When orthorhombic barium plumbate is calculated with GGA-PBEsol, the average volume per atom is 16 Å³/atom. When it is measured, the volume is 15.44 Å³/atom (diffraction).
We ran GGA-PBE on a neutral Nb vacancy in NbO2 (space group I41/a) (24-atom cell) and found that its average outward displacement of the defect's nearest neighbors is 0.155 Å and its max. displacement of host atoms is 0.441 Å.